DFT results

Formula  Symmetry  Case  Theory  Remark  Result  experiment
Pt<sub>2</sub>Si<sub>3</sub> (platinum silicide)  P6<sub>3</sub>/mmc  (0001)-oriented surface, 18.1 Å thin film  rev-vdW-DF2  -  electronic density of states near the Fermi level (within about 0.2 eV) 0.318 states/eV per atom  -
Ag-In-Sn compound AgInSn  P3m1  (11-20)-oriented surface, 5.1 Å thin film  DFT (PBEsol)  -  electronic density of states near the Fermi level (within about 0.2 eV) 0.519 states/eV per atom  -
D022 TaAl<sub>3</sub>  I4/mmm  -  DFT (PBEsol)  -  electronic density of states near the Fermi level (within about 0.2 eV) 0.166 states/eV per atom; mean Fermi velocity ⟨v<sub>F</sub>⟩ 3.458 10⁵ m/s  -
ordered W<sub>0.6</sub>Mo<sub>0.4</sub>Si<sub>2</sub>  Fmmm  (001)-oriented surface, 11.3 Å thin film  WC  doubtful  electronic density of states near the Fermi level (within about 0.2 eV) 0.427 states/eV per atom  -
rock-salt VC  -  (001)-oriented surface, 10.3 Å thin film  WC  -  electronic density of states near the Fermi level (within about 0.2 eV) 0.575 states/eV per atom  -
L10 NiFe  P4/mmm  -  RPBE  -  electronic density of states near the Fermi level (within about 0.2 eV) 0.583 states/eV per atom; mean Fermi velocity ⟨v<sub>F</sub>⟩ 4.825 10⁵ m/s; spin polarization ratio near the Fermi energy -44.23 %; maximum atom-resolved spin moment 2.665 Bohr magnetons  NiFe (alloy, Fm-3m): ordered moment 2.6 μB (for Fe, neutron diffuse scattering)
theta-Al<sub>2</sub>Cu  I4/mcm  (101)-oriented surface, 7.6 Å thin film  DFT (PBEsol)  -  electronic density of states near the Fermi level (within about 0.2 eV) 0.375 states/eV per atom  -
PdInSn  P3m1  -  revPBE  -  electronic density of states near the Fermi level (within about 0.2 eV) 0.373 states/eV per atom; mean Fermi velocity ⟨v<sub>F</sub>⟩ 8.625 10⁵ m/s  -
PtAgCu2  Pmm2  (110) surface, 6.6 Å film  DFT (PBEsol)  doubtful  electronic density of states near the Fermi level (within about 0.2 eV) 0.383 states/eV per atom  -
CuO (copper oxide)  P4<sub>2</sub>/mmc  (101)-oriented surface, 10.1 Å thin film  BLYP  -  electronic density of states near the Fermi level (within about 0.2 eV) 0.603 states/eV per atom  -
Fe2CoNi  P4/mmm  (110) surface, 6.2 Å film  DFT (PBE)  doubtful  electronic density of states near the Fermi level (within about 0.2 eV) 0.871 states/eV per atom  -
LiPdGa2  Fm-3m  -  rev-vdW-DF2  -  electronic density of states near the Fermi level (within about 0.2 eV) 0.272 states/eV per atom; mean Fermi velocity ⟨v<sub>F</sub>⟩ 9.967 10⁵ m/s  -
Ta<sub>2</sub>NbSi<sub>6</sub> (tantalum niobium silicide)  C222  (001)-oriented surface, 19.7 Å thin film  DFT (PBEsol)  -  electronic density of states near the Fermi level (within about 0.2 eV) 0.557 states/eV per atom  -
PtPdSi2  Pmn21  (100) surface, 7.1 Å film  WC  -  electronic density of states near the Fermi level (within about 0.2 eV) 0.380 states/eV per atom  -
TiIrSi<sub>2</sub> (titanium iridium silicide)  P2<sub>1</sub>/m  (001)-oriented surface, 12.0 Å thin film  DFT (r2SCAN)  -  electronic density of states near the Fermi level (within about 0.2 eV) 0.505 states/eV per atom  -
ZrSnTe (zirconium tin telluride)  P4/nmm  -  LDA (VWN)  doubtful  electronic density of states near the Fermi level (within about 0.2 eV) 0.218 states/eV per atom  -